First-principles data

According to HSE06@PBE, an atomically thin sheet of BiInSe3 (uniaxial ΔL/L0 = +3.6% along the in-plane direction orthogonal to a shortest lattice vector) has a calculated smallest direct gap of 1.306 eV.
According to MS2, rhombohedral lanthanum iron oxide (at 6 gigapascals) has a highest spin moment of any atom of 3.859 μ_B. As measured, LaFeO3 (orthorhombic perovskite, Pnma) at ambient pressure has an ordered moment of 4.6 μB (for Fe).
According to LAK, SnGe (space group No. 51) (-0.8% axial strain in the [100] direction) has a volume of 30.7 Å³/atom.
According to DFT (r2SCAN), an atomically thin sheet of ZrSnS4 has a CBM depth below vacuum of 6.26 eV.
At the PBEsol+D3 level, ZnGeSn2N4 (space group No. 82) (-2.4% (001) biaxial strain) shows a density of states N(E) averaged over approximately EF ± 0.2 eV of 0.226 states/eV per atom.
According to PET-OMAD-S (machine-learned potential), HfZrN2 (space group No. 187) has an elastic constant C44 of 140.6 GPa, a ν_VRH of 0.237, a speed of sound (longitudinal, polycrystalline) of 6.377 km s⁻¹, a transverse elastic wave velocity in the polycrystal of 3.742 km s⁻¹ and a Debye temperature from elastic constants of 546.6 K.
According to DFT-PBE, Hf5C2N3 (space group No. 166) (-4.5% (0001) biaxial strain) has a lattice parameter a of 3.097 Å, a lattice parameter c of 40.88 Å, a crystallographic density Dx of 14.07 g/cm³, an average nearest-neighbor distance of 2.234 Å, a minimum first-shell coordination distance d_min of N of 2.226 Å and a d_max from N to its first coordination shell of 2.280 Å.
At the DFT-PBE level, bcc elemental tantalum shows a D(EF) of 1.313 states/eV per atom, an average band velocity magnitude at EF of 6.033 10⁵ m/s, a Hill-averaged shear modulus GH of 65.14 GPa, a Hill-averaged Young's modulus of 175.8 GPa, an elastic constant C11 of 263.6 GPa and an elastic constant C12 of 159.5 GPa. When it is measured, the shear modulus is 69 GPa (bcc (A2)), the Young's modulus is 186 GPa (body-centered cubic, 298 K), the C11 is 262 GPa (single crystal, 298 K) and the C12 is 157 GPa (bcc).
According to PET-OMat-S (machine-learned potential), W4Mo3N7 (space group P3m1) has a ΔEf of -0.30 eV/atom.
At the DFT (LDA) level, Pt3PdGeSi3 (space group No. 6) shows a ΔEf of -0.66 eV/atom.
At the DFT (r2SCAN) level, B2PN (space group No. 115) shows a conduction-band effective mass of 0.31 m_e.
At the DFT-PBE level, Ru5Ni (space group No. 187) shows a density of states N(E) averaged over approximately EF ± 0.2 eV of 0.949 states/eV per atom.
According to PBE+D3(BJ), WMoSe4 (space group No. 11) (+2.4% axial strain in the [100] direction) has a volume of 20.5 Å³/atom.
According to DFT (LDA), BaTiO2S (space group No. 6) (-0.8% axial strain in the [010] direction) (remark: doubtful) has a conduction-band effective mass of 0.69 m_e.
According to DFT-PBE, Zn6SSe3Te2 (space group No. 156) (at 3 gigapascals) has a calculated smallest direct gap of 0.440 eV.
According to Stillinger-Weber (force field), Cd2HgS2Se (space group No. 156) (+1.6% (0001) biaxial strain, out-of-plane dimension fixed) has a softest optical mode frequency at q = 0 (negative if unstable) of 54.41 cm^-1.